Calculations on trigonal CrSeBr in P3m1 with r²SCAN + SOC yield an orbital moments (spins along c, Cr) of 0.004 μB, an orbital moments (spins along c, Se) of 0.008 μB, an orbital moments (spins along a, Cr) of 0.005 μB and an orbital moments (spins along a, Se) of 0.009 μB.
Calculations on SbF3 in Ama2 with revTPSS yield a lattice constant a of 7.048 Å, a lattice constant b of 7.782 Å and a lattice constant c of 5.144 Å. In experiments on it, a = 7.26, b = 7.46, c = 4.95 Å (single crystal, single-crystal diffraction, on the paper's own axes).
Calculations on a substitutional chlorine impurity at the oxygen site in monoclinic Nb13CuO33 in C2/m (4i site at (0.2, 0, 0.53), under the growth conditions most favorable for the defect) with r²SCAN with HSE06 band edges (remark: further charges may be stable; By its imaginary polar vibration the perfect crystal would distort at 0 K, and these numbers are for the undistorted form) yield a formation energy with Fermi level in mid gap of 1.53 eV.
Calculations on a substitutional manganese impurity at the cadmium site in orthorhombic ordered CdTe0.75Se0.25 in Pmm2 (1a site at x = 0, y = 0, z = 0, growth conditions giving the lowest defect formation energy) with r²SCAN+rVV10 with HSE06 band edges (remark: further charges may be stable) yield a formation energy with Fermi level at valence band top (charge +2) of 1.09 eV, a formation energy with Fermi level at valence band top (charge +1) of 0.55 eV and a formation energy with Fermi level at valence band top (charge 0) of 0.33 eV.
Calculations on monoclinic C8H6Cl2HgN4 in P2/c with r²SCAN+rVV10 yield a field gradient Vzz (Hg) of -3.58 ×10²¹ V/m², a field gradient's asymmetry (Hg) of 0.10, a quadrupole coupling size (Hg) of 33.5 MHz and a highest NQR line (Hg) of 16.8 MHz.
Calculations on BiMg2IrO8 in Cmmm with DFT-r2SCAN yield a field gradient Vzz (Ir) of 19.1 ×10²¹ V/m², a field gradient's asymmetry (Ir) of 0.17, a quadrupole coupling size (Ir) of 378 MHz and a highest NQR line (Ir) of 190 MHz.
With r²SCAN + SOC, we obtain for orthorhombic Co5HfB2 in Immm a magnetic anisotropy constant of 0.61 MJ/m³, a magnetic anisotropy energy of 0.064 meV per magnetic atom, a magnetic anisotropy field of 1.8 T, a magnetic hardness parameter of 1.04 and a bound on the energy product of 141 kJ/m³.
With HSE06 + SOC, we obtain for holes in monoclinic Sn3Ca2O8 in C2/m (remark: The holes are so heavy that they may hop rather than move in bands, which the calculation assumes) a highest power factor over relaxation time (300 K) of 16 ×10¹⁰ W/(m K² s), a highest power factor over relaxation time (600 K) of 21 ×10¹⁰ W/(m K² s) and a highest power factor over relaxation time (900 K) of 22 ×10¹⁰ W/(m K² s).
Calculations on tetragonal RuFeZr2 in P4/mmm with r²SCAN + SOC yield a magnetic anisotropy constant of -0.16 MJ/m³ and a magnetic anisotropy energy of -0.066 meV per magnetic atom.
With r²SCAN + SOC, we obtain for tetragonal ZnRhNiV in P4mm an orbital moments (spins along c, Ni) of 0.036 μB, an orbital moments (spins along a, V) of 0.003 μB and an orbital moments (spins along a, Rh) of -0.002 μB.
With DFT-r2SCAN, we obtain for Au-197 Moessbauer spectrometry of monoclinic AuLi5O4 in C2/m a quadrupole splitting (Au) of 2.42 mm/s, a field gradient Vzz (Au) of 22.8 ×10²¹ V/m² and a field gradient's asymmetry (Au) of 0.09.
Calculations on the 193Ir Mössbauer spectrum of AgCrIrO6 in P-31c with DFT-r2SCAN yield a quadrupole splitting (Ir) of 0.62 mm/s, a field gradient Vzz (Ir) of 3.65 ×10²¹ V/m² and a field gradient's asymmetry (Ir) of 0.78.
With DFT-r2SCAN, we obtain for a neutral missing cobalt atom in spinel Co2NiS4 (Co-rich limit) (remark: ends as Ni on Co's site beside a vacancy of Ni) a formation energy of 1.8 eV.
Calculations on Pr on K's site in KBOF2 in P21/c (site 4e at 0.35 0.72 0.85, in the growth that favours it most) with r²SCAN with HSE06 band edges (remark: further charges may be stable) yield a formation energy with Fermi level in mid gap of 1.78 eV.
With r²SCAN + SOC, we obtain for orthorhombic Pt2NiCo in Pmmm an orbital moments (spins along b, Ni) of 0.057 μB, an orbital moments (spins along b, Pt) of 0.083 μB, an orbital moments (spins along a, Co) of 0.047 μB and an orbital moments (spins along a, Ni) of 0.039 μB.
Calculations on monoclinic CaB12H12 in C2/c (at T = 300 K) with DFT-r2SCAN yield a median free path (heat carriers) of 1.6 nm and a median lifetime (heat carriers) of 0.75 ps.
Calculations on triclinic V4TlO10 in P-1 with r²SCAN+U yield a magnetic moment of 0.1 μB per atom.
With r²SCAN+rVV10, we obtain for trigonal UNa2Br6 in P-31m an electron density of states mass of 23 m_e, an effective density of conduction states at 300 K of 2.8e+21 per cm³, a distance to the next conduction band of its spin of 0.45 eV, a hole density of states mass of 21 m_e, an effective density of valence states at 300 K of 2.4e+21 per cm³ and a distance to the next valence band of its spin of 0.00 eV.
Calculations on a substitutional fluorine impurity at the oxygen site in fergusonite NbLaO4 in C2/c (Wyckoff position 8f (0.15, 0.29, 0.66)) with r²SCAN with HSE06 band edges yield a classical barrier to nonradiative capture (hole capture at charge 0) of 3.03 eV.
With DFT-r2SCAN, we obtain for tetragonal AuAgY in I4mm a quadrupole coupling size (Au) of 178 MHz and a highest NQR line (Au) of 89.1 MHz.
Calculations on MnRhIr2 in I4/mmm with r²SCAN + SOC yield a magnetic anisotropy constant of -11.0 MJ/m³ and a magnetic anisotropy energy of -3.8 meV per magnetic atom.
With r²SCAN+rVV10, we obtain for hexagonal AuYS2 in P63/mmc a field gradient Vzz (Au) of -48.5 ×10²¹ V/m², a field gradient's asymmetry (Au) of 0.00, a quadrupole coupling size (Au) of 641 MHz and a highest NQR line (Au) of 321 MHz.
With r²SCAN with HSE06 band edges, we obtain for a niobium-on-copper antisite defect in orthorhombic NbCuS3 in Pnma (growth conditions giving the lowest defect formation energy) (remark: further charges may be stable) a formation energy with Fermi level at valence band top (charge +4) of 0.48 eV.
With DFT-r2SCAN, we obtain for cubic Zn4P6N12S in I-43m (at T = 600 K) a four phonon percent of heat carrying phonons scattering of 8 and a tunnelling percent of conductivity of 4.